HfPtS2Se2 (P-3m1) by r2SCAN+rVV10 -> calculated smallest direct gap 1.291 eV
B2NP (Cm), -2.4% uniaxial deformation along [001] by PBE+D3(BJ) -> calculated band gap 0.0 eV
alpha-elemental tin (Fd-3m) by DFT-PBE -> density of states within about 0.2 eV of the Fermi level 0.086 states/eV per atom, shear modulus (Hill average) 20.28 GPa, Young's modulus (Hill average) 51.16 GPa, elastic constant C11 54.87 GPa, elastic constant C12 26.20 GPa, elastic constant C44 25.59 GPa [measured: C11 69.1 GPa (α (diamond cubic)), C12 29.3 GPa (inelastic neutron scattering), C44 36.2 GPa (gray tin, 300 K); Sn (I41/amd): Young's modulus 44.3 GPa (tensile); Sn (β (tetragonal), I41/amd): shear modulus 20.6 GPa]
In2AlSb3 (P3m1) by PET-MAD-S 1.6+D3(BJ) (machine-learned potential) -> volume 33 Å³ per atom
spinel In2CdSe4 (Fd-3m) by DFT-PBEsol (remark: doubtful) -> calculated band gap 0.2 eV [measured: In2CdSe4 (α, P-42m): band gap 1.55 eV (indirect, photoconductivity)]
TiSiC2 (R3m) by PET-MAD-S 1.6 (machine-learned potential) (remark: without LO-TO splitting) -> top optical phonon 782 cm⁻¹
FeCoZnSi (F-43m), P = 6 GPa by DFT-PBE -> net moment 0.9 μB per atom
CsYCdSe3 (Cmcm), (010) plane strained biaxially by -2% by AM05 -> calculated band gap 2.2 eV [measured: CsYCdSe3 (Cmcm): optical gap 2.54 eV (for light along the 11.1 Å axis, at an unstated temperature, by optical absorption, on a single crystal)]
MnNi4 (I4/mmm) by DFT-PBE -> net moment 1.1 μB per atom [measured: Ni0.8Mn0.2 (alloy): saturation moment per atom 0.43 μB (96 K, at elevated temperature, not extrapolated to 0 K, magnetization)]
Ru2IrNi2Al5 (P4mm), (001) plane strained biaxially by +2.25% by DFT-PBEsol -> lattice constant a 3.035 Å, lattice constant c 14.16 Å, density 8.233 g/cm³, mean distance to the nearest neighbour 2.545 Å, shortest distance from Al to its first shell of neighbours 2.504 Å, longest distance from Al to its first shell of neighbours 3.035 Å
boron nitride (P-6m2) by DFT (LDA) -> elastic constant C33 31.69 GPa, elastic constant C44 6.44 GPa
BNT (C2/m) by DFT-r2SCAN -> mean electron mass 1.63 electron masses
HfNbO4 (P-4m2) by PET-OMat-S (machine-learned potential) -> volume 11 Å³ per atom
NbW2Mo (Pmmm), (001) plane strained biaxially by -1.5% by PET-OMat-S (machine-learned potential) -> energy relative to the unstrained cell 9.583 meV/atom, mean in-plane stress, positive in tension -6.376 GPa
Pt2GeSi (P4/mmm), using the Ru2GeSi cell parameters by DFT-PBEsol -> density of states within about 0.2 eV of the Fermi level 0.311 states/eV per atom
AlCu (R-3m), +1% uniaxial deformation along [0001] by PET-OMAD-S (machine-learned potential) -> energy relative to the unstrained cell 1.268 meV/atom, uniaxial stress, positive in tension 2.941 GPa
HfWN2 (P-6) by PET-MAD-S 1.6 (machine-learned potential) -> elastic constant C44 182.5 GPa, Poisson's ratio (Hill average) 0.262, longitudinal speed of sound in a polycrystal 5.943 km/s, transverse speed of sound in a polycrystal 3.374 km/s, elastic Debye temperature 494.0 K
TiMoN2 (P-6m2) by PET-OMat-S (machine-learned potential) -> volume 10 Å³ per atom
Cd4Sb2O (I4/mmm) by DFT-PBEsol -> calculated band gap 0.0 eV
GeSSe, sheet by HSE06+SOC -> calculated smallest direct gap 1.366 eV
GaAlBi2 (P-4m2), using the GaAlSb2 cell parameters by DFT-PBE -> lowest optical phonon at the zone centre (negative if imaginary) 17.37 cm⁻¹
RbYMo2O6 (P4/mmm) by DFT-r2SCAN -> calculated band gap 0.0 eV
SnTiO2Se (Pmm2) by SevenNet-0 (machine-learned potential) (remark: without LO-TO splitting) -> top optical phonon 830 cm⁻¹
TaMoS2Se2 (P3m1) by PBE+D3(BJ) -> density of states within about 0.4 eV of the Fermi level 0.348 states/eV per atom
gallium monoarsenide (P63/mmc) by DFT-PBEsol -> volume 19 Å³ per atom [measured: GaAs (F-43m): volume 22.59 Å³/atom (diffraction)]
Sr2TiReO6 (Fm-3m) by WC (remark: doubtful: it includes the strain energy of another functional's geometry) -> energy of formation -2.7 eV per atom
Sc6RhTe2 (P-62m) by SevenNet-l3i5 (machine-learned potential) -> energy of formation -0.8 eV per atom
KMo3S3 (P63/m), -1.5% biaxial strain in the (0001) plane by PET-OMAD-S+D3(BJ) (machine-learned potential) -> volume 18 Å³ per atom
TiTaGe2Si2 (C2) by DFT (LDA) -> density of states within about 0.2 eV of the Fermi level 0.304 states/eV per atom
Pt8Ge3Si5 (Pm) by PET-OMAD-S (machine-learned potential) -> energy of formation -0.7 eV per atom
Pt2ZnCoO4 (P2/m) by DFT (LDA) (remark: doubtful: it includes the strain energy of another functional's geometry) -> energy of formation -1.1 eV per atom
TiPt2Al3 (P-3m1) by MACE-MPA-0 (machine-learned potential) -> lowest optical phonon at the zone centre (negative if imaginary) 43.44 cm⁻¹